Simulation summary

| Crystal | Symmetry | System | Method | Remark | Result | measured |
|---|---|---|---|---|---|---|
| niobium monosulfide | I4$_{1}$md | - | r²SCAN | - | density of states within about 0.2 eV of the Fermi energy 0.544 states/eV per atom; mean Fermi speed 4.731 10⁵ m/s; G$_{H}$ 102.3 GPa; Young's modulus E in the Hill approximation 260.0 GPa; total energy with respect to the NiAs structure type -10.96 meV atom⁻¹; Poisson's ratio ν$_{H}$ in the Hill approximation 0.271 | - |
| Hf$_{3}$Ti$_{2}$Se$_{9}$Te | P3m1 | -1.5% uniaxial strain along [11-20] | r2SCAN+D3(BJ) | - | V/N 24.2 Å^3/atom | - |
| CoIn2 | Fddd | +0.75% uniaxial strain along [001] | HISS | - | V/N 17.7 Å^3/atom | unstrained CoIn2 (Fddd): volume = 18.46 Å³/atom (diffraction) |
| hafnium oxysulfide | P2$_{1}$3 | - | r²SCAN | - | static k value 15.4 | - |
| C$_{18}$F$_{12}$ | C2/c | - | r2SCAN+D3(BJ) | - | average distance from the F site to its first coordination shell 1.330 Å | - |
| Zr$_{4}$NiIn | P4/mcc | at 6 GPa | r²SCAN | doubtful | n(589 nm) 2.507 | - |
| Cd$_{3}$Hg$_{2}$ZnTe$_{6}$ | P3m1 | - | GGA-PBEsol | - | B$_{0}$ 43 GPa | - |
| Nb$_{2}$Sn$_{3}$SSe$_{9}$ | P3m1 | - | r²SCAN | - | density of states within about 0.4 eV of the Fermi energy 0.282 states/eV per atom | - |
| Ba$_{2}$Cu$_{4}$Sn$_{3}$Bi | P$\bar{4}$m2 | +2% biaxial strain in the (100) plane | HISS | - | calculated band gap E$_{g}$ 0.00 eV | - |
| RbFeGaF6 | P312 | - | MACE-MPA-0 (machine-learned potential) | - | V/N 17.5 Å^3/atom | - |
| Mg$_{6}$SeS$_{2}$Te$_{3}$ | P31m | +1% biaxial strain in the (0001) plane, other dimensions held | GGA-PBEsol | - | effective mass of electrons 0.22 m0 | - |
| MgLiP | P4/nmm | - | GGA-PBEsol | - | lowest q = 0 optical phonon frequency ν$_{opt}$ (minus sign if imaginary) 161.0 cm^-1 | - |